La2PtN2 (I4/mmm) / HSE06 / energy of formation -1.33 eV/atom
Li4Rh2PbAs (I-42d), NSP calculation / r2SCAN / density 7.38 g/cm³ / cohesive energy 3.34 eV/atom / states at Fermi level 0.40 per eV per atom
ScFe4Si8 (I4/mmm) / r2SCAN / energy of formation -0.16 eV/atom
NaGaSe2 (I-42d) / r2SCAN+rVV10 / net moment 0.00 μB/atom
Cs3Ni2I7 (Cm) / r2SCAN+rVV10 / net moment 0.00 μB/atom
BaNiO2 (P212121) / r2SCAN+U / density 6.09 g/cm³
CoNiGe (P63/mmc), NSP calculation / r2SCAN / energy of formation -0.04 eV/atom
Cu2Pt3O8 (C2/m) / r2SCAN / energy of formation -0.58 eV/atom
Na2CuBP2 (Ibam) / HSE06 / theoretical least direct gap 1.42 eV
CrRe3B2 (Pmc21) / r2SCAN / largest atomic moment 0.77 μB / magnetisation 0.00 T / size of the spin polarisation at Fermi level 0.0 % / lead of parallel spins over the best other order -3 meV per magnetic atom
Li2SrTiO4 (I-42m) / an optimally tuned hybrid (PBE-based, with a spin-orbit correction) / theoretical excess of the least direct gap over the band gap, by the optimally tuned hybrid 0.03 eV
Fe4CoNi2Ir (P4/mmm) / r2SCAN / density 10.25 g/cm³ / energy above competing phases 80 meV/atom / cohesive energy 5.07 eV/atom / states at Fermi level 0.69 per eV per atom
Na2Li3(N3)5 (C2/m) / r2SCAN / density 1.90 g/cm³
PaCl4F (Cc) / r2SCAN+rVV10 / net moment 0.00 μB/atom
KTcF5 (C2/c) / a study of an altermagnet's splitting in HSE06 (with r2SCAN+rVV10's k-mesh correction) / mean altermagnetic splitting in HSE06 0.007 eV
Li2WO4 (I-42d) / r2SCAN / volume 12.5 Å³/atom; vs experimental value: Li2WO4 (C2/c): volume 10.36 Å³/atom (diffraction)
Cs2BeS2 (Ibam) / HSEsol / energy of formation -1.25 eV/atom
KCu2Te2 (R3m), NSP calculation / r2SCAN / volume 26.4 Å³/atom
Li2Mg(CO3)2 (P-1) / r2SCAN+rVV10 / energy of formation -2.13 eV/atom
NaOH (I4/m) / PBE / bulk modulus 19 GPa
ScRh2Sn2 (P-3m1) / r2SCAN / theoretical band gap 0.00 eV
TlCu2TiF9 (Cmm2) / r2SCAN / net moment 0.00 μB/atom
LaNi4Si4 (Cmcm) / r2SCAN / net moment 0.00 μB/atom
CaNiPd3O8 (R-3m) / r2SCAN+U / volume 13.4 Å³/atom
KLiHfF6 (P42/mmc) / PBE / energy of formation -3.41 eV/atom
K2HgCl6 (Fm-3m) / PBE / largest atomic moment 0.07 μB / magnetisation 0.02 T / size of the spin polarisation at Fermi level 39 % / lead of parallel spins over the best other order 4 meV per magnetic atom
CoSi2O5 (Cccm) / r2SCAN+U / largest atomic moment 2.50 μB / lead of parallel spins over the best other order -18 meV per magnetic atom
BiMn3F12 (R-3) / PBE / energy of formation -2.41 eV/atom
TiRe2Os (F-43m), NSP calculation / r2SCAN / volume 14.7 Å³/atom
CrAsO4 (P21/c) / a test of r2SCAN+U's magnetic order (no splitting calculated) / mean altermagnetic splitting in HSE06 0.000 eV
TlAs4O6I (P6/mmm) / r2SCAN+rVV10 / net moment 0.00 μB/atom
Rb3SbSe4 (I-43m) / r2SCAN+rVV10 / density 4.15 g/cm³ / energy above competing phases 11 meV/atom / cohesive energy 3.03 eV/atom